| Crystal | Symmetry | System | Functional | Remark | Result | observed |
|---|---|---|---|---|---|---|
| TiO2 | P42/nmc | - | DFT-PBE | - | volume 10 Å³ per atom | TiO2 (P42/mnm): volume 10.39 Å³/atom (300 K, diffraction) |
| Hf2TiVO8 | C2/m | -2.4% biaxial strain in the (001) plane | DFT-PBEsol | - | volume 11 Å³ per atom | - |
| NbTaLi2O6 | #146 | at p = 10 GPa | rev-vdW-DF2 | - | hole mass (harmonic mean over directions) 1.668 m_e | - |
| loellingite iron diarsenide | - | - | GW (G₀W₀@PBE) | - | computed smallest direct gap 0.770 eV | - |
| SnSeTe | #156 | constrained to the ZrSeTe lattice | r2SCAN+rVV10 | - | density of states within about 0.2 eV of the Fermi level 0.393 states/eV per atom; mean Fermi velocity 6.072 10⁵ m/s | - |
| ZrS2 (zirconium disulphide) | #14 | - | hybrid DFT (HSE06) | - | computed smallest direct gap 1.796 eV | - |
| LaAlO3 | I4/mcm | +3% shear strain between [110] and [001] | PW91 | - | computed smallest direct gap 3.702 eV | unstrained LaAlO3 (perovskite, R-3c): band gap 5.6 eV |
| TiZrBa2O6 | #225 | uniaxial strain ∥ [110]: -1.5%, transverse dimensions constant | PET-OMAD-S (machine-learned potential) | - | energy relative to the unstrained cell 2.824 meV/atom; uniaxial stress, positive in tension -4.549 GPa | - |
| HfZrH4 | #12 | - | MACE-MPA-0 (machine-learned potential) | doubtful: it relaxed to a cell whose proportions differ from the given one's by over 8% | formation energy -0.6 eV per atom | - |
| B1 rubidium hydride | - | under biaxial strain of -0.75% in the (001) plane | vdW-DF-cx | without LO-TO splitting | highest zone-center phonon 452 cm⁻¹ | - |
| La2C3 | I-43d | -0.8% biaxial strain in the (001) plane | DFT-PBE | - | volume 17 Å³ per atom | unstrained La2C3 (I-43d): volume 17.14 Å³/atom (diffraction) |
| half-Heusler FeTaSb | - | - | GLLB-SC | - | computed smallest direct gap 2.350 eV | - |
| B2 AgSc | #221 | - | DFT (r2SCAN) | - | elastic constant C44 47.70 GPa; Poisson's ratio (Hill average) 0.334; longitudinal speed of sound in a polycrystal 4.583 km/s; transverse speed of sound in a polycrystal 2.288 km/s; elastic Debye temperature 282.1 K | - |
| RbBe3CoF9 | P-6c2 | - | PBE+U | - | largest spin moment on one atom 2.820 μB | - |
| CoAl2 | #164 | - | RPBE | - | volume 13 Å³ per atom | - |
| BaAl2ZrO6 | Imm2 | - | HSE06@PBE | - | computed smallest direct gap 5.251 eV | - |